With hybrid DFT (HSE06), we obtain for tetragonal barium titanium tin oxide (Ba2TiSnO6) (P4/mmm) ((001)-plane biaxial strain: -1.5%) a theoretical Eg (direct) of 4.199 eV.
Calculations on cubic ordered Ge0.125Si0.875 (P-43m) with r2SCANh yield a theoretical Eg (direct) of 1.039 eV.
Calculations on CuPt-ordered Ga0.5Al0.5As (R3m) with hybrid DFT (HSE06) yield a theoretical Eg (direct) of 1.762 eV.
In experiments on SrTiO3 (perovskite, Pm-3m), the smallest direct gap is 3.75 eV (ellipsometry). With hybrid DFT (HSE06), we obtain for orthorhombic strontium titanium oxide (SrTiO3) (Imma) a theoretical Eg (direct) of 3.292 eV.
Calculations on monoclinic ordered Sn0.5Ge0.5O2 (P21/c) ((001)-plane biaxial strain: +0.5%) with HSE06@PBE yield a theoretical Eg (direct) of 2.387 eV.
With DFT (PBEsol), we obtain for TiS2 (I-42d) (at 1.5 GPa) a theoretical Eg (direct) of 1.611 eV.
Calculations on antifluorite Rb2S (Fm-3m) with hybrid DFT (HSE06) yield a theoretical Eg (direct) of 3.160 eV.
With DFT (PBEsol), we obtain for cubic perovskite CsMgF3 (uniaxially strained by -1.5% along [111]) a theoretical Eg (direct) of 6.860 eV.
Calculations on orthorhombic lithium vanadium niobium oxide (Li2VNbO6) (Amm2) (cell parameters taken from Li2TaNbO6) with r2SCAN0 yield a theoretical Eg (direct) of 4.878 eV.
With r2SCAN0, we obtain for monoclinic GeHf2O6 (C2) a theoretical Eg (direct) of 6.986 eV.
Calculations on monoclinic ordered AlP0.5As0.25Sb0.25 (Cm) with hybrid DFT (HSE06) yield a theoretical Eg (direct) of 1.472 eV.
With hybrid DFT (HSE06), we obtain for Mg2SSe (R-3m) a theoretical Eg (direct) of 3.722 eV.
Calculations on Li8GeO6 (R-3) (+1.6% biaxial strain in the (0001) plane, other dimensions held) with DFT (PBE) yield a theoretical Eg (direct) of 4.047 eV.
Experiment gives HfO2 (P21/c) a smallest direct gap of 5.61 eV (monoclinic, powder, 300 K, diffuse reflectance). Calculations on monoclinic HfO2 (P21/c) with PBE0@PBE yield a theoretical Eg (direct) of 6.596 eV.
Calculations on a two-dimensional crystal of Mo3Se5S with HSE03 yield a theoretical Eg (direct) of 1.785 eV.
With HSE06@PBE, we obtain for rhombohedral ordered LiCd0.5Zn0.5P (R3m) (+2% equibiaxial strain in (0001), other strain components zero) a theoretical Eg (direct) of 1.628 eV.